Simulation summary

tetragonal ScSi2TiU2 [#129]
functional: r2SCAN meta-GGA
remark: the magnetic order is undecided
magnetic moment: 0.28 μB per atom

vacancy (CN = 4 site) neighboring Sn and Nb in HfO2 (polar phase, Δμ(O) = −3.9 eV)
functional: HSE06 hybrid DFT
depth of the first electron: 3.37 eV
optical depth of the first electron: 4.49 eV
correlation energy U: -0.0486 eV

Ti4CrSn3 [P-31m]
functional: r2SCAN meta-GGA
volume: 18.6 Å³ per atom

tetragonal BeS2Zn [#115], Li atom occupying a Be lattice site
functional: the study of a defect (r2SCAN, against HSE06's band edges, with one trapped carrier's self-interaction removed)
defect's formation energy in mid-gap, under the growth that favours it: -0.50 eV

cubic BaLu2O4 [#227]
functional: DFT-LDA
density: 8.19 g/cm³

orthorhombic CaSi2Th [#59]
functional: the learned potential PET-MAD, at its own relaxed structure and not DFT's
volume in a learned potential, at its own relaxed structure: 23.70 Å³ per atom
formation energy in a learned potential, at its own relaxed structures: -0.658 eV per atom
energy above rivals in a learned potential, at its own relaxed structures: 29 meV per atom

CeOs2 [Fd-3m], (111) surface, another cut
functional: DFT (PBE)
surface energy: 1.95 J/m²

orthorhombic Ba2GaIr [#59]
functional: r2SCAN meta-GGA
density: 6.95 g/cm³
cohesive energy: 3.93 eV/atom
states at Fermi level: 0.451 per eV per atom

Si: silicon with 1 N and 2 Si added, structure d5971b
functional: our DFT code (PBEsol)
energy from the start: -0.13 eV

cubic Pa3Sb(100) surface [#221]
functional: DFT (PBE)
surface energy: 1.45 J/m²

monoclinic Ag11Sb [#12]
functional: r2SCAN meta-GGA
magnetic moment: 0.00 μB per atom

monoclinic FORh [#14]
functional: r2SCAN meta-GGA
bulk modulus: 165 GPa

SrAl2S4 [P4/nbm]
functional: r2SCAN+U, at the ground state's structure
estimated depth of Eu²⁺'s 5d level below the conduction band: 1.01 eV

cubic Ac3InN [#221]
functional: r2SCAN+rVV10
volume: 30.3 Å³ per atom

InP: InP with 1 P, 1 Si, 1 Zn and 1 H added, and 2 In removed, structure 7427f5
functional: our DFT code (PBEsol)
energy from the start: -0.45 eV

0.8% Hf-doped Ag with 25 nm grains and Σ5(310) GBs
functional: VASP (PBEsol) with Borisov's relation
activation energy of silver at the annealed coverage: 0.428 eV
solute left in the grains: 0.527 at%
segregation energy: -0.312 eV

tetragonal BCl4K [#121]
functional: r2SCAN+rVV10
magnetic moment: 0.00 μB per atom

BaPdAs [P63/mmc]
functional: r2SCAN+rVV10
volume: 25.8 Å³ per atom

tetragonal ClF3Sn [#107]
functional: r2SCAN+rVV10
density: 3.74 g/cm³
cohesive energy: 3.77 eV/atom

orthorhombic Er2NiSn6 [#65]
functional: r2SCAN meta-GGA
formation energy: -0.46 eV per atom

tetragonal Ag2AsPd8 [#123]
functional: r2SCAN meta-GGA
density: 10.94 g/cm³
energy above competing phases: 11 meV/atom
cohesive energy: 3.93 eV/atom
states at Fermi level: 0.78 per eV per atom

trigonal Bi2Pt [#164]
functional: r2SCAN meta-GGA
volume: 27.5 Å³ per atom
experiment: Bi2Pt (Pa-3): volume = 25.09 Å³/atom (diffraction)

hexagonal AuBaP [#194]
functional: r2SCAN+rVV10
volume: 25.4 Å³ per atom

KRhAsF [P4/mmm]
functional: r2SCAN+rVV10
volume: 20.8 Å³ per atom